Calculated properties

HISS gives the (110) ordered Sc0.5In0.25Al0.25N surface (P4mm) (6.7-Å-thick slab) a theoretical smallest direct gap of 3.041 eV.
hybrid DFT (HSE06) gives the (100) SrBaSi surface (Pnma) (16.8-Å-thick slab) a theoretical smallest direct gap of 0.460 eV.
HSE06+D3 gives a freestanding sheet of PtZrSSe3 (Pm) (2L) a theoretical smallest direct gap of 1.243 eV and a hole mass (harmonic mean over directions) of 0.470 m_e.
hybrid DFT (HSE06) predicts that the (010) surface of In3GaPAs3 (Cm) (6.3 Å film) has a theoretical smallest direct gap of 1.360 eV.
HSE06+D3 predicts that a freestanding sheet of SbSe2 (C2/m) (1-layer slab) has a theoretical smallest direct gap of 2.316 eV and a hole mass (harmonic mean over directions) of 0.294 m_e.
TASK gives LiTaO2 (P63/mmc) a theoretical smallest direct gap of 2.263 eV.
HISS gives Al5P3As2 (C2) a theoretical smallest direct gap of 2.911 eV and a hole mass (harmonic mean over directions) of 0.320 m_e.
SCAN+rVV10 gives the (010) Ca2SrTe3 surface (Immm) (16.1-Å-thick slab) a theoretical smallest direct gap of 2.103 eV.
DFT (PBEsol) predicts that the (11-20) ZnSrOTe surface (P63mc) (6.2-Å-thick slab) has a theoretical smallest direct gap of 2.454 eV.
hybrid DFT (HSE06) gives CuAsSe2 (Pna21) a theoretical smallest direct gap of 0.835 eV.
DFT (PBEsol) predicts that the (110) AgBaAsTe3 surface (P21/m) (7.8-Å-thick slab) has a theoretical smallest direct gap of 0.835 eV.
hybrid DFT (HSE06) gives Rb2CdZn2O4 (C2/m) a theoretical smallest direct gap of 2.533 eV.
hybrid DFT (HSE06) gives CaAg2SiSe4 (I222) a theoretical smallest direct gap of 1.625 eV.
rev-vdW-DF2 gives the (010) ordered GeS0.4Se0.4Te0.2 surface (Cm) (7.8-Å-thick slab) a theoretical smallest direct gap of 1.092 eV.
When InP0.4As0.6 (alloy, F-43m) is measured, the band gap is 0.79 eV (film, 77 K, photoluminescence). DFT (PBEsol) predicts that the (100) ordered InP0.4As0.6 surface (C2) (14.2-Å-thick slab) has a theoretical smallest direct gap of 0.743 eV.
HISS+SOC predicts that the (11-20) K6O2Se surface (P-31m) (6.9-Å-thick slab) has a theoretical smallest direct gap of 2.143 eV.
MVS predicts that a sheet of CdBr2 (R-3m) (1 layer) has a theoretical smallest direct gap of 4.720 eV.
DFT (r2SCAN) gives MoAl2O6 (P42/mnm) a theoretical smallest direct gap of 1.193 eV.
HSEsol+SOC predicts that the (101) BiAgOSe surface (P4/nmm) (7.3-Å-thick slab) has a theoretical smallest direct gap of 0.829 eV.
rMS-RPBEl gives the (010) CaBaSi surface (Pnma) (12.5-Å-thick slab) a theoretical smallest direct gap of 0.474 eV.
hybrid DFT (HSE06) predicts that the (11-20) ordered Hg0.5Zn0.5S0.75Te0.25 surface (P3m1) (4.0-Å-thick slab) has a theoretical smallest direct gap of 2.924 eV.
rVV10 predicts that a freestanding sheet of NbTlOBr4 (C2) (1-layer slab) has a theoretical smallest direct gap of 1.528 eV.
HSE12 predicts that barium zinc oxide (BaZnO2) (Pna21) has a theoretical smallest direct gap of 4.360 eV.
DFT (PBEsol) gives a (110) film of Al2Se3 (about 7 Å thick, with Te for the outermost Se) a theoretical smallest direct gap of 1.782 eV.